When TiO2 (rutile, P42/mnm) is measured, the electron affinity is 4 eV. We ran GGA-PBE on the (100) surface plane of rutile (TiO2) (slab thickness = 4.6 Å) and found that its conduction band minimum below the vacuum level is 4.80 eV.
When Ga2NP(11-20) (P3m1, trigonal) (slab thickness = 7.0 Å) is calculated with PBEsol+D3(BJ), the ionisation energy is 5.35 eV.
When a neutral vacancy on the Ir sublattice (site 1 of 2) in WIr3O8 (Immm, orthorhombic) (24-atom host supercell) is calculated with GGA-PBE, the DOS near E_F (about ±0.4 eV) is 0.585 states/eV per atom.
When FeNbO4 (P2/c) is measured, the volume is 10.82 Å³/atom (diffraction). We ran MACE-MPA-0 (machine-learned potential) on FeNbO4 (Cmmm, orthorhombic) (remark: not the ground state) and found that its volume is 11.5 Å^3/atom.
When a slab cut parallel to the (001) plane of TaC (~11 Å thick) is calculated with GGA-PBEsol, the lattice parameter along the a axis is 3.142 angstrom, the mean nearest-neighbour distance is 2.170 angstrom and the z_max − z_min of the atomic positions is 9.021 angstrom.
We ran PET-OMat-S (machine-learned potential) on a neutral N vacancy (next to 4 Al) in InGa2Al2N5 (Cm) (30-atom cell, from the pure elements) and found that its defect formation enthalpy ΔH_f is 4.41 eV.
When a nanosheet of WMoS2Se2 (Cm, monoclinic) (2-layer) is calculated with PBE+D3(BJ), the harmonic mean of the directional hole effective masses is 1.027 m₀.
When the (110) surface of NbP (I41md) (8.2 Å film) is calculated with GGA-PBEsol, the mean nearest-neighbour distance is 2.461 angstrom, the film thickness measured between the outermost atomic centers is 7.150 angstrom and the minimum distance between any two atoms is 2.380 angstrom.